Simulation summary

Task: estimate the PBEsol result for Ba2Ca2As2O in I4/mmm.
Answer: average volume per atom 26.1 Å^3/atom

Q: What does SevenNet-l3i5 (machine-learned potential) give for tetragonal TiV3NiZn in I4/mmm?
A: The average volume per atom is 13.7 Å^3/atom.

Q: What does r2SCAN give for tetragonal Sr4Cu2N in I4/mmm?
A: The average DOS within approximately ±0.2 eV of the Fermi level is 0.503 states/eV per atom.

Q: What does r2SCAN give for tetragonal Ba2CdWO6 in I4/m (remark: without LO-TO splitting)?
A: The highest optical phonon frequency at Γ is 831 cm^-1.
In experiments on Ba2CdWO6 (Fm-3m), the highest zone-centre phonon is 845 cm⁻¹ (powder, Raman).

Task: estimate the PBEsol result for trigonal Cd6Te5Se in P31m.
Answer: v_L (polycrystal) 3.242 km/s, polycrystalline shear wave velocity 1.544 km/s and Debye temperature Θ_D from the average sound velocity 161.0 K

Task: estimate the PBEsol result for CaGeN in P4/nmm (remark: doubtful).
Answer: out-of-plane (c-axis) ρλ product 105.1 10⁻¹⁶ Ω m²

Task: estimate the PBEsol result for monoclinic lutetium niobate in P2/c.
Answer: average volume per atom 11.6 Å^3/atom

Task: estimate the optB88-vdW result for tetragonal palladium monogermanide in P4/nmm.
Answer: formation enthalpy -0.30 eV atom⁻¹